DFT results

compound & symmetry & system & functional & remark & result & experimental value \\
\hline
delafossite AgInO2 & R-3m & - & PBEsol & doubtful: the gap is so narrow that the bands may be inverted & effective mass of electrons 0.30 m_0 & - \\
ScB12 & Fm-3m & - & PBEsol+D3(BJ)-ATM & - & volume per atom 7.6 Å3/atom & volume 7.80 Å³/atom (diffraction) \\
Ca1 Co1 Ni1 Sn2 & I$\bar{4}$m2 & - & r²SCAN & - & heat of formation -0.26 eV/atom & - \\
As2 Bi3 Sb1 Y6 & C2/m & - & r²SCAN & - & unit cell dimension a 18.93 Å; lattice constant b 4.327 Å; lattice parameter c 8.708 Å; ρ$_{calc}$ 6.860 g/cm3; average nearest-neighbor distance 2.999 Å; lattice parameter β (conventional cell) 103.6 ° & - \\
Ni3S4 & Fd-3m & at 12 GPa & LDA & - & volume per atom 13.0 Å3/atom & Ni3S4 (Fd-3m) at ambient pressure: volume 16.05 Å³/atom (diffraction) \\
Cu2GeSeTe2 & Cmc21 & - & SevenNet-0 (machine-learned potential) & - & lowest optical-branch frequency at the BZ center (negative for an imaginary mode) 27.03 1/cm & - \\
Pb1 Sn2 Te3 & P$\bar{3}$m1 & - & LDA & - & volume per atom 30.8 Å3/atom & - \\
F3 Ga1 V1 & Pm$\bar{3}$m & (001)-plane biaxial strain: -2% & SevenNet-0 (machine-learned potential) & - & energy relative to the unstrained structure 4.081 meV/atom; mean biaxial stress (tension positive) -2.251 GPa & - \\
Ni7 Zr1 & P$\bar{6}$m2 & in the unit cell of TaNi$_{7}$ & r²SCAN & - & average nearest-neighbor distance 2.447 Å; average distance from the Zr site to its 12 nearest neighbors 2.544 Å & - \\
Ge1 N4 Y2 Zn1 & I$\bar{4}$2m & - & r²SCAN & - & calculated band-gap energy 1.05 eV & - \\
Ta3Sn & Pm-3n & +3% uniaxial strain along [111] & HSE06 & - & calculated band-gap energy 0.00 eV & unstrained Ta3Sn (A15, Pm-3n): band gap 0 eV (a metal, no gap) \\
Fe8Au & Immm & no spin & PBEsol & doubtful: the cells may differ in a second way, such as a distortion that only some of them made, so their differences needn't come from the stated change & ρ$_{calc}$ 11.13 g/cm3; average nearest-neighbor distance 2.316 Å & - \\
Hf3NbO8 & Cmmm & - & r²SCAN & - & volume per atom 10.7 Å3/atom & - \\
Al1 Ir1 O4 & I4$_{1}$md & at 10 GPa & r²SCAN & - & volume per atom 9.5 Å3/atom & - \\
Ga2 La1 & P6/mmm & +1% uniaxial strain parallel to [1$\bar{1}$00] & HSE06 & - & lowest optical-branch frequency at the BZ center (negative for an imaginary mode) 61.90 1/cm & - \\
Heusler MnCo2Si & Fm-3m & - & TPSS & - & heat of formation -0.53 eV/atom & formation enthalpy -169 kJ/mol (at 298 K, by direct synthesis calorimetry) \\